Simulation summary

Calculations on BaSr2CaS4 in Cmmm, #65 with DFT-HSE06 yield a volume per atom of 27.7 Å³ per atom.
Calculations on Co4AgFe in Pmm2, #25 with MACE-MPA-0 (machine-learned potential) yield a volume per atom of 12.4 Å³ per atom.
Calculations on rhodium with TM yield a volume per atom of 13.7 Å³ per atom. In the lab, it shows a volume of 13.75 Å³/atom (diffraction).
Calculations on CdSnAsSb in Cc, #9 with DFT-PBEsol yield a volume per atom of 31.0 Å³ per atom.
With DFT-HSE06, we obtain for SrCaAg2AsP in P-3m1 (+1.5% biaxial strain in the (0001) plane) a volume per atom of 23.4 Å³ per atom.
With PET-MAD-S 1.6 (machine-learned potential), we obtain for Ge6Se5Te in C2/m, #12 (-3% [100] uniaxial strain) a volume per atom of 23.5 Å³ per atom.
With r2SCAN+rVV10, we obtain for CrNiF6 in R-3, #148 (biaxial ε∥ = -1%, (0001) plane) a volume per atom of 10.9 Å³ per atom.
Calculations on Y5Ti3N8 in R-3m, #166 (+0.8% [1-100] uniaxial strain) with N12 yield a volume per atom of 12.1 Å³ per atom.
With PET-OMAD-S (machine-learned potential), we obtain for Pd2CdIn5 in Amm2, #38 (remark: doubtful: it relaxed to a cell whose proportions differ from the given one's by over 8%) a volume per atom of 20.6 Å³ per atom.
Calculations on Sc5Ag4Sn in P4/mmm, #123 with DFT-r2SCAN yield a volume per atom of 20.5 Å³ per atom.
Calculations on Ba2RuFeO6 in Fm-3m, #225 (+1.5% [111] uniaxial strain) with PET-OMat-S (machine-learned potential) yield a volume per atom of 13.4 Å³ per atom.
Calculations on NiPt in Pmma, #51 with CHGNet 0.3.0 (machine-learned potential) yield a volume per atom of 13.3 Å³ per atom.
Calculations on Pb5GeO8 in P-1 (-2% biaxial strain in the (001) plane) with rev-vdW-DF2 yield a volume per atom of 16.1 Å³ per atom.
With PET-OMat-S (machine-learned potential), we obtain for Pt2Ge in P63/mmc a volume per atom of 16.0 Å³ per atom.
With GFN1-xTB (tight binding), we obtain for Al5P2As3 in I-4m2 a volume per atom of 21.5 Å³ per atom.
With SOGGA, we obtain for HfZr2Ru4Ge2Si2 in Immm, #71 a volume per atom of 15.6 Å³ per atom.
With DFT-HSE06, we obtain for PuZn2 in P6/mmm, #191 a volume per atom of 19.6 Å³ per atom. As measured, PuZn2 (Fd-3m) has a volume of 19.47 Å³/atom (diffraction).
With DFT-HSE06, we obtain for ordered Cd0.4Hg0.6S in R3m, #160 a volume per atom of 25.9 Å³ per atom.
With PET-MAD-S 1.6 (machine-learned potential), we obtain for Hf3Ta2N5 in C2/m (+3.6% biaxial strain in the (001) plane) a volume per atom of 11.8 Å³ per atom.
With DFT-r2SCAN, we obtain for Pt2CuAl in Pmmm, #47 a volume per atom of 13.7 Å³ per atom.
Calculations on Rh6ZnPt in Cmmm with DFT-r2SCAN yield a volume per atom of 13.9 Å³ per atom.
Calculations on Nb4Co3Ni3Cu2 in Pm, #6 (biaxial ε∥ = -0.8%, (001) plane) with DFT-PBEsol yield a volume per atom of 12.5 Å³ per atom.
Calculations on Sn2MnSe3S3 in Cm, #8 (biaxial ε∥ = +1.5%, (001) plane) with rVV10 yield a volume per atom of 24.1 Å³ per atom.
With r2SCAN+rVV10, we obtain for ZrPt4S7Se3 in P3m1, #156 (biaxial ε∥ = +0.8%, (0001) plane) a volume per atom of 20.2 Å³ per atom.
With DFT-PBEsol, we obtain for Mg2VO3 in P-3m1 a volume per atom of 9.0 Å³ per atom.
With DFT-HSE06, we obtain for Ba2Ni3O8 in C2/m a volume per atom of 13.0 Å³ per atom.
Calculations on ordered Ta3W0.5Mo0.5 in Cmmm, #65 with DFT-r2SCAN yield a volume per atom of 17.5 Å³ per atom.
Calculations on LaY3Ge2Mo2O16 in C2, #5 with DFT-r2SCAN yield a volume per atom of 12.3 Å³ per atom.
Calculations on MgZrPd2 in Cmmm, #65 with PET-MAD-S 1.6 (machine-learned potential) (remark: doubtful: it relaxed to a cell whose proportions differ from the given one's by over 8%) yield a volume per atom of 17.7 Å³ per atom.
Calculations on Li2BaNb2O7 in I4/mmm, #139 with DFT-r2SCAN yield a volume per atom of 12.0 Å³ per atom.
With DFT-PBEsol, we obtain for NiAs-type AlAs in P63/mmc a volume per atom of 18.1 Å³ per atom. In the lab, AlAs (F-43m) shows a volume of 22.67 Å³/atom (diffraction).
Calculations on SrHfSn2O6 in F-43m, #216 with DFT (LDA) yield a volume per atom of 13.2 Å³ per atom.